Calculated properties

When Zr4In3Sn2N3 (P-3m1) is calculated with the learned potential PET-MAD, at its own relaxed structure and not DFT's, the volume in a learned potential, at its own relaxed structure is 18.58 Å³ per atom, the formation energy in a learned potential, at its own relaxed structures is -1.011 eV per atom and the energy above rivals in a learned potential, at its own relaxed structures is 79 meV per atom.

We ran the learned potential PET-OMATPES, at its own relaxed structure and not DFT's on CoPtGa2 (Fm-3m) and found that its volume in a learned potential, at its own relaxed structure is 13.55 Å³ per atom, its formation energy in a learned potential, at its own relaxed structures is -0.381 eV per atom and its energy above rivals in a learned potential, at its own relaxed structures is 95 meV per atom.

We ran the learned potential PET-MAD, at its own relaxed structure and not DFT's on CaMg2Al20 (P4/nmm) and found that its volume in a learned potential, at its own relaxed structure is 17.31 Å³ per atom, its formation energy in a learned potential, at its own relaxed structures is -0.016 eV per atom and its energy above rivals in a learned potential, at its own relaxed structures is 35 meV per atom.

When NbNF (Fddd) is calculated with the learned potential PET-MAD, at its own relaxed structure and not DFT's, the volume in a learned potential, at its own relaxed structure is 11.46 Å³ per atom, the formation energy in a learned potential, at its own relaxed structures is -1.935 eV per atom and the energy above rivals in a learned potential, at its own relaxed structures is 146 meV per atom.

We ran the learned potential PET-MAD, at its own relaxed structure and not DFT's on ThAg2 (I4/mmm) and found that its volume in a learned potential, at its own relaxed structure is 23.51 Å³ per atom, its formation energy in a learned potential, at its own relaxed structures is -0.066 eV per atom and its energy above rivals in a learned potential, at its own relaxed structures is 111 meV per atom. In experiments on ThAg2 (P6/mmm), the volume is 22.65 Å³/atom (diffraction).

We ran the learned potential PET-MAD, at its own relaxed structure and not DFT's on Pt3PbB (Pm-3m) and found that its volume in a learned potential, at its own relaxed structure is 16.32 Å³ per atom, its formation energy in a learned potential, at its own relaxed structures is -0.067 eV per atom and its energy above rivals in a learned potential, at its own relaxed structures is 215 meV per atom.

When La3Sc2Ge3 (P4/mmm) is calculated with the learned potential PET-MAD, at its own relaxed structure and not DFT's, the volume in a learned potential, at its own relaxed structure is 27.82 Å³ per atom, the formation energy in a learned potential, at its own relaxed structures is -0.841 eV per atom and the energy above rivals in a learned potential, at its own relaxed structures is 53 meV per atom.

When CsLi3Zn2O4 (Imm2) is calculated with the learned potential PET-MAD, at its own relaxed structure and not DFT's, the volume in a learned potential, at its own relaxed structure is 12.78 Å³ per atom, the formation energy in a learned potential, at its own relaxed structures is -1.709 eV per atom and the energy above rivals in a learned potential, at its own relaxed structures is 79 meV per atom.

We ran the learned potential PET-MAD, at its own relaxed structure and not DFT's on Li2ScMoN3 (R-3m) and found that its volume in a learned potential, at its own relaxed structure is 9.48 Å³ per atom, its formation energy in a learned potential, at its own relaxed structures is -1.126 eV per atom and its energy above rivals in a learned potential, at its own relaxed structures is 65 meV per atom.

When TiNF (Fddd) is calculated with the learned potential PET-MAD, at its own relaxed structure and not DFT's, the volume in a learned potential, at its own relaxed structure is 10.43 Å³ per atom, the formation energy in a learned potential, at its own relaxed structures is -2.442 eV per atom and the energy above rivals in a learned potential, at its own relaxed structures is 76 meV per atom.

We ran the learned potential PET-MAD, at its own relaxed structure and not DFT's on Li2TeO4 (P21/c) and found that its volume in a learned potential, at its own relaxed structure is 10.47 Å³ per atom, its formation energy in a learned potential, at its own relaxed structures is -1.636 eV per atom and its energy above rivals in a learned potential, at its own relaxed structures is 24 meV per atom. In experiments on Li2TeO4 (P4122), the volume is 10.82 Å³/atom (diffraction).

When LiBi2Hf4N3 (P63mc) is calculated with the learned potential PET-MAD, at its own relaxed structure and not DFT's, the volume in a learned potential, at its own relaxed structure is 15.93 Å³ per atom, the formation energy in a learned potential, at its own relaxed structures is -1.185 eV per atom and the energy above rivals in a learned potential, at its own relaxed structures is 82 meV per atom.

We ran the learned potential PET-MAD, at its own relaxed structure and not DFT's on TiCu6Sb (P4/mmm) and found that its volume in a learned potential, at its own relaxed structure is 13.42 Å³ per atom, its formation energy in a learned potential, at its own relaxed structures is -0.021 eV per atom and its energy above rivals in a learned potential, at its own relaxed structures is 121 meV per atom.